Ni4Al2BiSb (No. 6) (-1% uniaxial strain along [001]) was studied in LDA, where its volume per atom equals 14 Å3/atom.
MnSe (R-3m) (at 4 GPa) was studied in HSE, where its net magnetization equals 0.0 μ_B/atom.
Sc2LuAlO6 (R3) was studied in r²SCAN, where its volume per atom equals 11 Å3/atom.
Within r2SCAN+SOC, CsCl-type AlRu (on the lattice of TiRu) is found to have a DOS near EF (about ±0.2 eV) of 0.844 states/eV per atom, an average vF of 5.159 10⁵ m/s, an arithmetic mean of the Voigt and Reuss shear moduli of 89.17 GPa, a VRH-averaged elastic modulus E of 223.3 GPa, an elastic stiffness coefficient c11 of 249.7 GPa and an elastic stiffness coefficient c12 of 100.5 GPa. In the lab, unstrained AlRu (Pm-3m) shows a shear modulus of 106 GPa (polycrystal, experimental column of Table 8). In the lab, unstrained AlRu (B2, Pm-3m) shows a Young's modulus of 267 GPa.
Pb5C3Ge2 (I-4m2) (at 3 GPa) was studied in LDA, where its DOS near EF (about ±0.2 eV) equals 0.299 states/eV per atom.
ZrGeTe (No. 129) was studied in GGA-PBE, where its density equals 7.332 g/cc, its mean nearest-neighbor separation equals 2.878 angstrom, its lattice parameter a equals 3.895 angstrom, its lattice parameter c equals 8.702 angstrom and its ⟨d⟩ from the Ge site to its 8 NNs equals 2.827 angstrom. In experiments on it, the density is 7.66 g/cm³ (tetragonal, X-ray density) and a = 3.83, c = 8.6 Å (diffraction).
wurtzite CdS (P63mc) was studied in r²SCAN (remark: doubtful), where its volume per atom equals 25 Å3/atom. In experiments on CdS (P63mc), the volume is 25.12 Å³/atom (diffraction).
Within r2SCAN+rVV10, ordered WS0.5Se0.5Te (No. 156) (at 2 GPa) is found to have a relative volume change of -3.932 %.
Within GGA-PBEsol, LaLuS3 (No. 12) (remark: doubtful) is found to have an electron effective mass of 0.61 m₀.
An ultrathin sheet of TiPtSe2Te2 (+4% uniaxial strain along a shortest lattice vector) was studied in r²SCAN (remark: doubtful), where its VBM depth below vacuum equals 4.7 eV.
AgCl (P63mc) was studied in LDA, where its total energy with respect to the NaCl-type structure equals 40.79 meV atom⁻¹.
Within HSE03, cubic SrF2 (Fm-3m) is found to have a calculated energy gap of 8.8 eV.
Within GGA-PBEsol, Sn2GeGa5 (No. 156) (remark: doubtful: two programs disagree under PBEsol) is found to have a volume per atom of 24 Å3/atom.
tetragonal zirconium(IV) oxide (+1% uniaxial strain along [001]) was studied in GGA-PBE, where its volume per atom equals 12 Å3/atom. In experiments on unstrained ZrO2 (P42/nmc), the volume is 11.16 Å³/atom (diffraction).
BaSiCO (No. 156) was studied in GGA-PBEsol, where its DOS near EF (about ±0.2 eV) equals 0.873 states/eV per atom.
Within GGA-PBEsol, ordered In0.25Ga0.75P (No. 160) (+3% biaxial strain in the (0001) plane) is found to have a calculated smallest valence-to-conduction band gap at the same k-point of 0.714 eV.
Pd3AuCu4 (No. 25) (-1% uniaxial strain along [001]) was studied in PET-OMat-S (machine-learned potential), where its volume per atom equals 14 Å3/atom.
marcasite-type RuAs2 (Pnnm) (+1.6% biaxial strain in the (001) plane) was studied in MACE-MPA-0 (machine-learned potential), where its volume per atom equals 18 Å3/atom. Measurements on unstrained RuAs2 (Pnnm) find a volume of 16.61 Å³/atom (diffraction).
Within HSE, an ultrathin sheet of tungsten(IV) sulfide (-1.5% biaxial strain in its plane) is found to have a calculated smallest valence-to-conduction band gap at the same k-point of 2.818 eV.
Within r²SCAN, Li2CdPb (No. 225) (remark: without LO-TO splitting) is found to have a highest optical phonon frequency at Γ of 284 1/cm.
W2MoReS8 (No. 156) (-2.4% biaxial strain in the (0001) plane) was studied in PBE+D3(BJ), where its lattice parameter a equals 3.073 angstrom, its lattice parameter c equals 24.39 angstrom, its density equals 7.547 g/cc, its mean nearest-neighbor separation equals 2.394 angstrom, its shortest bond length from Mo to its first coordination sphere equals 2.385 angstrom and its maximum distance from Mo to its first-shell neighbors equals 2.386 angstrom.
Within PET-OMat-S (machine-learned potential), W5MoN6 (No. 187) is found to have a formation energy from the elements of -0.2 eV/atom.
Within GGA-PBEsol, CrNi3 (No. 166) (-3.6% biaxial strain in the (0001) plane) is found to have a net magnetization of 0.3 μ_B/atom.
Within GGA-PBE, InAl2P2As (No. 156) (+2.25% shear strain between [1-100] and [11-20]) is found to have a directionally averaged hole effective mass (harmonic mean) of 0.217 m₀, an E_strain of 1.525 meV atom⁻¹ and a σ_shear of 0.927 GPa.
KAuMnS2 (No. 119) was studied in GGA-PBEsol (remark: not the ground state), where its density equals 5.465 g/cc, its mean nearest-neighbor separation equals 2.690 angstrom, its lattice parameter a equals 4.027 angstrom, its lattice parameter c equals 13.31 angstrom and its ⟨d⟩ from the Au site to its 4 NNs equals 2.518 angstrom.
bcc elemental iron was studied in GGA-PBEsol, where its DOS near EF (about ±0.2 eV) equals 0.950 states/eV per atom, its average vF equals 4.122 10⁵ m/s, its DOS spin polarization near EF equals 45.84 %, its maximum local spin moment equals 2.130 μ_B, its free-carrier plasma energy averaged over all directions equals 6.981 eV and its orientationally averaged ρλ figure of merit equals 5.156 10⁻¹⁶ Ω m². In the lab, it shows an ordered moment of 2.2 μB (for Fe, by neutron scattering) and a plasma energy of 3.94 eV (from infrared Drude fit, optical).
HfMn9O20 (C2/m) was studied in r²SCAN, where its net magnetization equals 0.9 μ_B/atom.
Within GGA-PBE, ZrS2 (Pca21) (remark: doubtful: it includes the strain energy of another functional's geometry) is found to have a formation energy from the elements of -1.5 eV/atom. Measurements on ZrS2 (P-3m1) find a formation enthalpy of -135.3 kcal/mol (298 K).
Sr2AlTaO6 (P4/mmm) (+2% biaxial strain in the (001) plane) was studied in LDA, where its directionally averaged hole effective mass (harmonic mean) equals 1.279 m₀.
LiCu3O2 (No. 166) was studied in GW (G0W0 from LDA), where its calculated smallest valence-to-conduction band gap at the same k-point equals 2.226 eV.
ordered Ga0.5Al0.5Sb (No. 8) (-0.8% uniaxial strain along [001]) was studied in LDA (remark: doubtful: the gap is so narrow that the bands may be inverted), where its electron effective mass equals 0.08 m₀.
Ta5Ge3 (No. 140) was studied in PET-MAD-S 1.6 (machine-learned potential), where its volume per atom equals 17 Å3/atom.